- Co2 O4 V1 (Cm): r2SCAN+U volume 10.6 Å³ per atom
- AlB2-type yttrium diboride: DFT (r2SCAN) volume 12.1 Å³ per atom [lab value: volume 12.12 Å³/atom (diffraction)]